* PbSiGe2 (Pm, no. 6), P1 order with 67% unlike pairs: PET-OMat-S (machine-learned potential) mean atomic volume 27.2 Å³/atom
* ScAu2 (I4/mmm, no. 139): DFT-PBE calculated density 12.98 g/cm³, mean nearest-neighbour distance 2.885 Å, a-axis lattice constant 3.567 Å, unit-cell parameter c 8.825 Å, average distance from the Sc site to its 10 nearest neighbors 2.918 Å [experimental value: a = 3.508, c = 8.725 Å (MoSi2 type)]
* RbNaH2O2 (Pm, no. 6), +3% biaxial strain in the (001) plane: GW (G0W0 from PBE) computed electronic band gap 5.20 eV
* Sn6O (P-31c, no. 163): GFN1-xTB (tight binding) (remark: without LO-TO splitting) highest Γ-point phonon frequency 383 cm^-1
* CuAu-type In0.5Ga0.5As, +1.5% uniaxial strain along [110]: PBE+D3(BJ) energy difference ΔE with respect to the unstrained lattice 0.983 meV/atom, stress along the uniaxial loading direction (positive for tension) 0.847 GPa
* ordered AlAs0.4Sb0.6 (I-4m2, no. 119), +1.5% biaxial strain in the (001) plane, other dimensions held: DFT-HSE06 computed minimum vertical band gap 1.460 eV
* ordered VS0.5Se1.5, freestanding sheet, on the lattice of W2SSe3: DFT-PBEsol (remark: doubtful) vacuum work function 5.50 eV
* Ga5AlN6 (R3, no. 146): HSE06@PBE computed electronic band gap 3.60 eV
* Ga3AlP3As (Amm2, no. 38), -1.2% uniaxial strain along [100]: DFT-PBE mean atomic volume 21.4 Å³/atom
* TiSi2O6 (C2, no. 5): DFT-PBE mean atomic volume 15.4 Å³/atom
* cubic Rb2SiF6 (Fm-3m), +1% uniaxial strain along [001], other dimensions held: DFT-PBEsol (remark: doubtful) reciprocal of the direction-averaged inverse hole effective mass 8.131 mₑ
* NbSi2 (Cmcm), on the lattice of ZrSi2: r2SCAN+SOC near-Fermi-level density of states (DOS, window half-width ≈ 0.2 eV) 0.421 states/eV per atom
* hafnium(IV) silicate (F-43m, no. 216): DFT-r2SCAN (remark: doubtful: it includes the strain energy of another functional's geometry) formation energy per atom -3.17 eV atom⁻¹ [experimental value: HfSiO4 (I41/amd): formation enthalpy -2050 kJ/mol (powder, 298 K, drop solution calorimetry)]
* WMoS2Se2 (Cm, no. 8), +3.6% uniaxial strain along [001]: HSE03 computed minimum vertical band gap 1.778 eV [experimental value: WMoS2Se2 (alloy, P63/mmc): optical gap 1.74 eV (nanostructure, UV-Vis absorbance)]
* MnP-type platinum monogermanide (Pnma, no. 62), +0.8% biaxial strain in the (001) plane: DFT-PBEsol near-Fermi-level density of states (DOS, window half-width ≈ 0.2 eV) 0.239 states/eV per atom, energy difference ΔE with respect to the unstrained lattice 1.354 meV/atom, mean biaxial stress (tension positive) 1.867 GPa
* D022 MoAl3: DFT-PBE formation energy per atom -0.26 eV atom⁻¹
* Sr3V2AlO9 (Cm, no. 8): PBE+U formation energy per atom -3.04 eV atom⁻¹
* TiWCN (P3), at 2.5 GPa: DFT-PBE relative volume variation -0.966 %
* CdZnNI (R3m, no. 160): PET-OMat-S (machine-learned potential) mean atomic volume 19.5 Å³/atom
* HfSiC2 (R3m), on the lattice of TiSiC2: DFT (LDA) (remark: doubtful) electron band mass 0.47 mₑ
* ordered ZnS0.75Te0.25 (Cm, no. 8), at 6 GPa: Stillinger-Weber (force field) mean atomic volume 20.8 Å³/atom
* aluminium nitride (P-6m2, no. 187): revPBE (remark: doubtful: it includes the strain energy of another functional's geometry) ΔE relative to the WZ phase 831.2 meV/atom
* Cu2NF (P-4m2, no. 115), +3.6% uniaxial strain along [110]: SevenNet-0 (machine-learned potential) energy difference ΔE with respect to the unstrained lattice -0.151 meV/atom, stress along the uniaxial loading direction (positive for tension) -0.121 GPa
* Mn2PtPd3Ni6 (Pmm2, no. 25): DFT-PBE computed electronic band gap 0.00 eV
* Pb2SnHfO6 (P4/mmm, no. 123), on the lattice of Pb2SnTiO6: DFT-PBE mean nearest-neighbour distance 2.185 Å, average distance from the Hf site to its 6 nearest neighbors 2.029 Å
* hafnium(IV) chloride (P2/c, no. 13), +2% uniaxial strain along [100], other dimensions held: PBE+D3(BJ) lowest optical-branch frequency at the BZ center (negative for an imaginary mode) 34.04 cm^-1, ε_∞ (isotropic average) 3.176, zero-frequency electronic refractive index (directional average) 1.782
* Mo3Co (P4/mmm, no. 123), on the lattice of Fe3Co: vdW-DF-C09 net magnetic moment μ 0.16 μB per atom
* ordered Zn0.75Hg0.25Te (P-43m, no. 215), at 2 GPa: SevenNet-0 (machine-learned potential) mean atomic volume 29.9 Å³/atom
* Ti3Co3GeSi2 (P-62m, no. 189): SevenNet-0 (machine-learned potential) bulk modulus 179 GPa
* wolframite-type ferrous tungstate, spins alternating (001) planes: LAK net magnetic moment μ 0.00 μB per atom
* LiInW2O8 (C2/c): HSE06@PBE computed minimum vertical band gap 5.010 eV
* LiAlBiNbO6 (Pm, no. 6): DFT-PBEsol calculated density 6.096 g/cm³, mean nearest-neighbour distance 1.927 Å, a-axis lattice constant 3.970 Å, cell parameter along the b axis 3.855 Å, unit-cell parameter c 7.686 Å, angle between the a and c axes of the conventional cell 90.91 °